With DFT-LDA, we obtain for bcc Nb a unit-cell parameter a of 3.249 Å, a calculated density of 8.993 g/cc and a mean nearest-neighbour distance of 2.814 Å. When it is measured, a = 3.294 Å (bcc, 293 K, X-ray diffraction) and the density is 8.57 g/cm³ (bc cubic, 293 K).

With DFT (PBEsol), we obtain for LaYAl2O6 (I-42m, #121) (-1.6% uniaxial strain parallel to [100]) a calculated bandgap energy of 3.50 eV.

With r2SCAN meta-GGA, we obtain for β-AgVO3 (Cm, #8) a magnetization M of 0.00 μB per atom.

Calculations on spinel CdCr2Se4 (Fd-3m, #227) (ε = +2% along [111], all other strain components zero) with WC yield a magnetization M of 0.86 μB per atom. As measured, unstrained CdCr2Se4 (Fd-3m) has a saturation moment per atom of 0.8443 μB (single crystal, 4.5 K, dc saturation magnetization at 60 kOe).

Calculations on K6ZnSe4 (P63mc, #186) (-0.75% biaxial strain parallel to (0001)) with r2SCAN meta-GGA yield an out-of-plane strain ε_⊥ for the (0001) orientation of 0.799 %.

Calculations on Mg2Si (Fm-3m) with PBE+D3 yield a calculated minimum direct band gap of 2.074 eV. Experimentally, it has a smallest direct gap of 2.17 eV (roughly, at 77 K, by reflectivity).

With MACE-MPA-0 (machine-learned potential), we obtain for Cr2Fe2C (P4/mmm, #123) (-1% uniaxial strain parallel to [001]) an average volume per atom of 10.6 Å3/atom.

With HSE06@PBE, we obtain for ordered MoSe0.5Te1.5 (P3m1, #156) a calculated bandgap energy of 1.08 eV.

With DFT (PBEsol), we obtain for SiO2 (I41/amd, #141) (at p = 4 GPa) (remark: without LO-TO splitting) a highest Γ-point phonon frequency of 936 cm^-1. Experimentally, SiO2 (rutile (stishovite), P42/mnm) at ambient pressure has a highest zone-centre phonon of 967 cm⁻¹ (Raman scattering).

Calculations on WMoN2 (P-3m1) with DFT-LDA (remark: doubtful: the cells may differ in a second way, such as a distortion that only some of them made, so their differences needn't come from the stated change) yield a calculated density of 13.10 g/cc and a mean nearest-neighbour distance of 2.157 Å.

Calculations on NiFe (P4/nmm, #129) (initialized in the P4/nmm phase) with DFT (PBE) yield a formation energy of -0.02 eV atom⁻¹.

Calculations on LaGaAl2O6 (R3) with DFT (PBE) yield a hole conductivity effective mass (directional harmonic mean) of 2.135 m₀, an arithmetic mean of the Voigt and Reuss shear moduli of 79.93 GPa, a Young's modulus (Voigt–Reuss–Hill average) of 207.7 GPa, a C11 of 312.7 GPa and a C12 of 134.0 GPa.

Calculations on BaSnTi2O6 (Pmm2, #25) with DFT (PBEsol) yield a wavenumber of the lowest-lying optical phonon at the Brillouin zone centre (negative if imaginary) of -94.83 cm^-1.

With PET-OMat-S+D3(BJ) (machine-learned potential), we obtain for zinc blende InP (+0.8% uniaxial strain parallel to [001]) a wavenumber of the lowest-lying optical phonon at the Brillouin zone centre (negative if imaginary) of 294.8 cm^-1.

Calculations on HgSiNP (P3m1, #156) with PET-OMat-S (machine-learned potential) yield an arithmetic mean of the Voigt and Reuss shear moduli of 32.39 GPa, a Young's modulus (Voigt–Reuss–Hill average) of 86.46 GPa, a C11 of 134.1 GPa, a C12 of 52.58 GPa, a C13 of 54.51 GPa and a C33 of 207.9 GPa.

Calculations on CdHgZn2S4 (P3m1) (at 4 GPa) with DFT (PBE) yield a calculated minimum direct band gap of 0.790 eV.